Computed values

With PBE0@PBE, we obtain for chalcopyrite NaPN$_{2}$ (space group #122) ((001) biaxial strain, ε = -1.6%) a calculated lowest direct band-gap energy E$_{dir}$ of 7.027 eV.
Calculations on Li2 O6 Si1 W1 (space group #83) with DFT (PBEsol) yield a B$_{0}$ of 188 GPa.
Calculations on a 2D sheet of ordered W$_{0.5}$Mo$_{0.5}$Se$_{2}$ (uniaxial ΔL/L$_{0}$ = +0.75% along the in-plane direction orthogonal to a shortest lattice vector) with GFN1-xTB (tight binding) (remark: without LO-TO splitting) yield a highest-frequency Γ mode without LO–TO splitting of 307 1/cm.
Calculations on Co1 Cu1 Se2 (space group #156) with PET-OMat-S (machine-learned potential) (remark: not the ground state) yield a B$_{0}$ of 57 GPa.
With DFT (LDA), we obtain for Mo2SSe3 (space group P2/m) (+3% shear strain between [010] and [001]) a calculated bandgap energy of 0.74 eV.
Calculations on LiMgAgSn (space group F-43m) with optB88-vdW yield an E$_{f}$ of -0.25 eV/atom.
Calculations on Na1 Pd10 Y1 (space group #191) with SevenNet-l3i5 (machine-learned potential) yield a Voigt–Reuss–Hill shear modulus of 43.75 GPa, an aggregate Young's modulus Y (VRH) of 117.6 GPa, a second-order elastic constant C$_{11}$ of 173.3 GPa, a second-order elastic constant C$_{12}$ of 91.73 GPa, a second-order elastic constant C$_{13}$ of 91.43 GPa and a second-order elastic constant C$_{33}$ of 243.2 GPa.
Calculations on Ag (at 6 GPa) with DFT (PBEsol) yield a density of electronic states g(E) within roughly 0.2 eV on either side of the Fermi level of 0.255 states/eV per atom, a ⟨v$_{F}$⟩ of 14.43 10⁵ m/s and a melting temperature of 1525 K. Experimentally, Ag (Fm-3m) at ambient pressure has a melting point of 1234 K.
Calculations on PtCuAl2 (space group P4/mmm) with DFT (LDA) yield an atomic volume of 13.4 Å^3/atom.
With DFT (PBE), we obtain for ordered Al$_{0.125}$In$_{0.125}$Ga$_{0.75}$Sb (space group #216) (at 1.5 GPa) an atomic volume of 29.9 Å^3/atom.
Calculations on Mg2GeSnO6 (space group Cc) with MS2 (remark: doubtful: it includes the strain energy of another functional's geometry) yield an E$_{f}$ of -2.04 eV/atom.
Calculations on Hf2Ni (space group I4/mcm) with DFT (PBEsol) yield an atomic volume of 17.2 Å^3/atom. Experiment gives it a volume of 17.95 Å³/atom (diffraction).
With DFT (PBEsol), we obtain for stishovite (SiO$_{2}$) (space group #136) an atomic volume of 8.0 Å^3/atom. Measurements on it find a volume of 7.75 Å³/atom (diffraction).
With PET-OMat-S (machine-learned potential), we obtain for LaYRh6Sn4 (space group P6/mmm) a B$_{0}$ of 124 GPa.
Calculations on Ca2FeNbO6 (space group P4/mmm) with DFT (PBEsol) yield an atomic volume of 11.6 Å^3/atom.
Calculations on Au3 Cu3 Sn2 (space group #38) (+4.5% strain applied along the [100] axis) with r2SCAN+D3(BJ) yield a calculated bandgap energy of 0.00 eV.